DFT results

TaNb2Al in P4/mmm by OFR2 => density of states within about 0.4 eV of the Fermi level 0.705 states/eV per atom
Ti5Pt3 in P-4m2 by GGA-PBEsol => density of states within about 0.4 eV of the Fermi level 0.884 states/eV per atom
Au3Cu5Sn8 in P3m1, neutral Sn vacancy defect (VSn) (site 6 of 8), 48-atom supercell by HISS => density of states within about 0.4 eV of the Fermi level 0.286 states/eV per atom
RhNiAuIn in F-43m, neutral Au vacancy defect (VAu), 32-atom supercell by r²SCAN => density of states within about 0.4 eV of the Fermi level 0.739 states/eV per atom
Hf3ZrRh2 in P4mm by r²SCAN+SOC => density of states within about 0.4 eV of the Fermi level 0.726 states/eV per atom
γ-GdH3, neutral H vacancy defect (VH) (5-fold site), 24-atom supercell by HISS => density of states within about 0.4 eV of the Fermi level 0.037 states/eV per atom, net spin moment of the cell 43 μB, largest spin moment on one atom 6.946 μB
ordered GaTe0.5S0.5 in P63mc, freestanding sheet, 2 layers thick by rVV10 (remark: doubtful) => ionization energy 4.47 eV
Ba2LaTaO6 in R-3 by HSE => calculated widest gap near the Fermi level 5.186 eV, calculated gap between filled and empty levels 5.186 eV
Bi2AsTe in R-3m, (10-10) surface, 7.8 Å film by r²SCAN (remark: doubtful) => density of states within about 0.2 eV of the Fermi level 0.460 states/eV per atom
FrVTe2 in C2/c, (100) surface, 11.3 Å film by r²SCAN => work function 3.63 eV
Ca2GaBi4 in I4/mmm, neutral antisite Ca on the Bi sublattice (CaBi), 28-atom supercell by v2-sregTM => density of states within about 0.4 eV of the Fermi level 0.399 states/eV per atom
Sc2O in I41/amd by GGA-PBEsol => volume 15.1 Å³/atom
Sc4As2PS in Imma by PET-OMAD-S (machine-learned potential) => bulk modulus 90 GPa
B2 CsAu by r²SCAN => lattice constant a 4.279 Å; vs expt.: a = 4.258 Å (single crystal, single-crystal structure refinement)
SnSi4C3Ge2 in P3m1 by GGA-PBEsol => density of states within about 0.4 eV of the Fermi level 0.179 states/eV per atom
CsSnSb(110) in C2/m, 8.4 Å slab by HSE (remark: doubtful: it includes the strain energy of another functional's geometry) => surface energy 0.24 J/m2
TiMo3S4Se4 in P3m1, P replacing S (PS) (site 1 of 4), 1 in every 16 substituted by r²SCAN+D3(BJ) => density of states within about 0.4 eV of the Fermi level 0.176 states/eV per atom
IrCo5 in P-62m, (10-10) surface, 3.8 Å film by PET-OMat-S (machine-learned potential) => surface energy 2.49 J/m2
Sc4Ni5Zn in P4/mmm, (110) surface, 8.8 Å film by GGA-PBEsol => work function 3.73 eV
Sc2VAlO6 in R3 by r²SCAN0 => calculated widest gap near the Fermi level 4.407 eV, calculated gap between filled and empty levels 4.407 eV, largest spin moment on one atom 1.640 μB
C1b NiMnSb by LDA => volume 16.0 Å³/atom; vs expt.: volume 17.29 Å³/atom (diffraction)
HNiOCl in P63mc by HSE => volume 12.8 Å³/atom
VRh2Ga in P4/mmm, (110) surface, 5.9 Å film by r²SCAN => mean distance to the nearest neighbour 2.540 Å, distance between the film's outermost nuclei 4.611 Å, shortest distance between two atoms 2.464 Å
SrSnS3 in Cmcm, Sb replacing S (SbS) (5-fold site), 1 in every 18 substituted by r²SCAN+rVV10 => net spin moment of the cell 1 μB, largest spin moment on one atom 0.404 μB